In the lab, F3 Mn1 (C2/c) shows a volume of 12.55 Å³/atom (diffraction). We ran r2SCAN+U on F3 Mn1 [I4/m] and found that its volume per atom is 13.8 A^3/atom.